cubic Cs2SrPuO6 (Fm-3m, no. 225); DFT-r2SCAN; cell volume per atom: 18.3 Å³/atom
monoclinic Ca5SnS6 (C2/m, no. 12); DFT-r2SCAN; cell volume per atom: 23.5 Å³/atom
tetragonal CsLi2SbS4 (I-42m, no. 121); r2SCAN+rVV10; cell volume per atom: 26.3 Å³/atom
tetragonal Y5GeAs4 (I4/m, no. 87); DFT-r2SCAN; cell volume per atom: 24.8 Å³/atom
tetragonal HfTiNbSn (P4mm, no. 99); DFT-r2SCAN; cell volume per atom: 19.5 Å³/atom
tetragonal Sc2Mg2Cu2AuZn (P-4m2, no. 115); DFT-r2SCAN; cell volume per atom: 17.0 Å³/atom
triclinic K4ZrS4 (P-1, no. 2); r2SCAN+rVV10; cell volume per atom: 31.8 Å³/atom
tetragonal Hf2ZrSi2 (P4/mbm, no. 127); DFT-r2SCAN; cell volume per atom: 18.2 Å³/atom
vanadocene (C10H10V); r2SCAN+rVV10; cell volume per atom: 9.3 Å³/atom; vs observed: volume 9.88 Å³/atom (108 K, diffraction)
orthorhombic SrRh (Cmcm, no. 63); DFT-r2SCAN; cell volume per atom: 27.6 Å³/atom
Ba2InTeO6 (Fm-3m); DFT-r2SCAN; cell volume per atom: 14.9 Å³/atom
orthorhombic Cs2CoPt2Se4 (Fmmm, no. 69); r2SCAN+rVV10; cell volume per atom: 28.1 Å³/atom